compound  space group  method  result  experiment
AlSiSe  R-3m  HSE06 hybrid DFT  calculated lowest direct bandgap 2.38 eV  -
GaInMg2SrN4  P42/m  HSE06 hybrid DFT  calculated lowest direct bandgap 2.18 eV  -
Ag4AsSe4Cl  I-4  HSE06 hybrid DFT  calculated lowest direct bandgap 1.43 eV; calculated band gap with SOC 1.03 eV  -
Ti5Cr4GeO18  P1  r2SCANh  calculated lowest direct bandgap 2.84 eV; calculated band gap with SOC 2.75 eV; density 4.76 g cm⁻³; E_hull (compound itself excluded from the hull) 29 meV/atom  -
Bi6Ga12CdCs4P4  I-43m  HSE06 hybrid DFT  calculated lowest direct bandgap 0.84 eV  -
magnesium tetraboride  Pnma  HSE06 hybrid DFT  calculated lowest direct bandgap 1.08 eV  -
Zn4MgTe5  P3m1  HSE06 hybrid DFT  calculated lowest direct bandgap 2.29 eV  -
Ga2AuIr8Ta9Ge7  I-4m2  HSE06 hybrid DFT  calculated lowest direct bandgap 1.66 eV  -
Zn4MgO5  I-4  r2SCAN meta-GGA  calculated lowest direct bandgap 1.68 eV  Zn0.8Mg0.2O (alloy, Fm-3m): smallest direct gap = 4.73 eV (film, abstract says band gap)
Zn3Hg3Se2S4  P-4m2  r2SCAN meta-GGA  calculated lowest direct bandgap 0.67 eV  -
TlSbSiO5  R-3  HSE06 hybrid DFT  calculated lowest direct bandgap 3.36 eV  -
Zr2LaNaN4  R-3m  HSE06 hybrid DFT  calculated lowest direct bandgap 2.41 eV; density 5.90 g cm⁻³; E_hull (compound itself excluded from the hull) 79 meV/atom  -
SnMg2S4  P2/m  HSE06 hybrid DFT  calculated lowest direct bandgap 1.68 eV  SnMg2S4 (orthorhombic, Pnma): band gap = 2.05 eV (approximate)
TaCuRb2Te4  Fddd  HSE06 hybrid DFT  calculated lowest direct bandgap 2.13 eV  -
BeGeP2  P-4m2  HSE06 hybrid DFT  calculated lowest direct bandgap 1.83 eV  -
boron monophosphide  P63mc  HSE06 hybrid DFT  calculated lowest direct bandgap 3.83 eV; density 3.00 g cm⁻³; E_hull (compound itself excluded from the hull) -301 meV/atom  BP (F-43m): smallest direct gap = 4.25 eV (film, photo- and electroreflectance); BP (cubic, F-43m): density = 2.9 g/cm³ (298 K)
In6TeO12  R-3  HSE06 hybrid DFT  calculated lowest direct bandgap 2.87 eV  -
ZrBe2GeN4  I-42m  r2SCAN meta-GGA  calculated lowest direct bandgap 3.70 eV  -
ZrAuGa  F-43m  HSEsol  calculated lowest direct bandgap 1.02 eV; density 9.94 g cm⁻³; E_hull (compound itself excluded from the hull) 71 meV/atom  -
B3O2F5  P21  HSE06 hybrid DFT  calculated lowest direct bandgap 10.89 eV  -
Ga8In4Zn2Li6Se12S5  P-3m1  HSE06 hybrid DFT  calculated lowest direct bandgap 1.33 eV; calculated band gap with SOC 1.31 eV  -
ZnMg4S5  P3m1  HSE06 hybrid DFT  calculated lowest direct bandgap 2.98 eV; density 2.93 g cm⁻³; E_hull (compound itself excluded from the hull) 68 meV/atom  -
Al6Yb2SrBa6O18  Pnnm  HSE06 hybrid DFT  calculated lowest direct bandgap 1.80 eV  -
LiSbS2  R-3m  HSE06 hybrid DFT  calculated lowest direct bandgap 1.51 eV  -